Computed values

Crystal, Symmetry, System, experiment, Theory, Remark, Result
Mg2SiO4, I41/amd, -, "Mg2SiO4 (forsterite, Pnma): band gap = 8.7 eV (300 K, normal-incidence specular reflectance)", PBE0, -, theoretical largest energy gap near the Fermi level 7.770 eV; theoretical E_gap (HOMO-LUMO) 7.770 eV
Ca2RuSi2, C2/m, -, -, DFT (PBEsol), -, volume 20.1 Å^3/atom
Ni2Zr3Ge4, C2/m, -, -, DFT (PBEsol), -, theoretical electronic band gap 0.00 eV
(10-11) InCrO3 surface, R-3, 8.6 Å slab, -, hybrid DFT (HSE06), -, IP 5.84 eV
(11-20) Mg3La2Zn3 surface, R3m, 7.5 Å slab, -, WC, doubtful: it includes the strain energy of another functional's geometry, γ_surf 1.16 J/m2
NiAu8, I4/mmm, -, -, EAM (force field), -, frequency of the lowest Γ-point optical mode (negative values denote imaginary frequencies) 60.58 cm^-1
(101) WRh surface, P4/mmm, 4.5 Å slab, -, PBEsol+DMFT, -, highest long-lived on-site d-electron moment in the paramagnetic (PM) phase 0.054 μB; maximum equal-time d-shell moment 1.274 μB; quasiparticle mass enhancement 1.051
(010) CaMnF6 surface, C2/m, 5.7 Å slab, -, r2SCAN+rVV10, -, γ_surf 0.66 J/m2
(110) RhPdZnAl surface, P4mm, 6.4 Å slab, -, DFT (r2SCAN), -, average nearest-neighbor distance 2.540 Å; film thickness measured between the outermost atomic centers 4.412 Å; shortest interatomic distance d_min 2.457 Å
MoRhP, Pnma, -, -, DFT (r2SCAN), -, cell parameter a 5.948 Å; unit-cell parameter b 3.918 Å; length of lattice vector c 6.978 Å; D_calc 9.388 g/cm3; average nearest-neighbor distance 2.296 Å; shortest interatomic distance d_min 2.280 Å
(11-20) NaLiBe2P2 surface, P-3m1, 5.5 Å slab, -, DFT-LDA, -, IP 4.85 eV
TiSiO4, P21/c, -, -, hybrid DFT (HSE06), -, shortest interatomic distance d_min 1.740 Å
La5As3PSb, Cm, -, -, DFT (PBEsol), -, density of states within about 0.4 eV of the Fermi energy 0.220 states/eV per atom; excess enthalpy over a mechanical mixture of C2/m La5P4Sb and C2/m La5As4Sb 1.657 meV per atom
CaRuCuSi2, -, "thin film exposing the (100) face, thickness ≈ 8 Å, La substituted for the outermost Ca", -, DFT-LDA, -, workfunction 3.94 eV
ZrTiZnGa, I-4m2, -, -, DFT (r2SCAN), -, density of states within about 0.4 eV of the Fermi energy 0.718 states/eV per atom
Y2PdGa, Fm-3m, -, -, optB88-vdW, -, density of states within about 0.4 eV of the Fermi energy 0.677 states/eV per atom
K2BF6, Cm, "(010) surface, 10.4 Å film", -, DFT (PBEsol), -, electron affinity χ 6.75 eV
Ga5AlAs5Sb, Cm, "Bi_{Sb}, on 1 of 4 sublattice sites", -, hybrid DFT (HSE06), -, theoretical largest energy gap near the Fermi level 1.166 eV; theoretical E_gap (HOMO-LUMO) 1.166 eV
beta-Li3TaO4, -, "Ru_{Ta}, on 1 of 4 sublattice sites", undoped Li3TaO4 (C2/c): smallest direct gap = 4.85 eV (diffuse reflectance), DD-r2SCANH, -, theoretical largest energy gap near the Fermi level 4.803 eV; theoretical E_gap (HOMO-LUMO) 4.803 eV; total spin magnetic moment of the cell 3 μB; largest on-site spin moment 2.172 μB
HfV2SnS8, Pm, "2D form, 2L", -, DFT (r2SCAN), -, density of states within about 0.2 eV of the Fermi energy 0.316 states/eV per atom; spin polarization P close to the Fermi level 93.27 %; largest on-site spin moment 1.238 μB
Li4Ba3Bi4, C2/m, "neutral Ba_{i}, 33 atoms/cell", -, HISS, -, density of states within about 0.4 eV of the Fermi energy 0.069 states/eV per atom
Zr4Sb2AsP, P-3m1, "(11-20) surface, 3.8 Å film", -, vdW-DF-C09, -, workfunction 4.50 eV
(001) BeP2 surface, C2/c, 11.2 Å slab, -, PET-OMAD-S (machine-learned potential), -, γ_surf 1.47 J/m2
Mg2Sc2Cu, I4/mmm, -, -, DFT (PBEsol), -, bulk modulus K 57 GPa
Hf3ZrS8, -, "Se substituting for S (next to 2 Hf and 1 Zr) in a sheet, 1 in 24", -, hybrid DFT (HSE06), -, theoretical largest energy gap near the Fermi level 2.001 eV; theoretical E_gap (HOMO-LUMO) 2.001 eV
Ba4SrGaAl5, P-6m2, "In_{Ga}, on 1 of 4 sublattice sites", -, vdW-DF-cx, doubtful: it includes the strain energy of another functional's geometry, substitutional energy -0.29 eV
(110) TaW surface, Fd-3m, 6.8 Å slab, -, hybrid DFT (HSE06), -, workfunction 4.89 eV
(10-10) Ni2AgIn surface, P-3m1, 14.6 Å slab, -, hybrid DFT (HSE06), -, theoretical electronic band gap 0.00 eV
Y4ScSe4, I4/m, -, -, DFT (PBEsol), -, volume 23.9 Å^3/atom
(010) Ta2VO6 surface, C2/m, 7.4 Å slab, -, r2SCAN+rVV10, -, magnetic moment per atom 0.33 μ_B/atom
Ta2O5, Cmmm, "Er_{Ta}, on 1 of 12 sublattice sites", -, PET-OMat-S (machine-learned potential), -, substitutional energy 2.49 eV
AsSeCl, C2/m, "2D form, 2L", -, rVV10, -, effective mass of electrons 0.25 m₀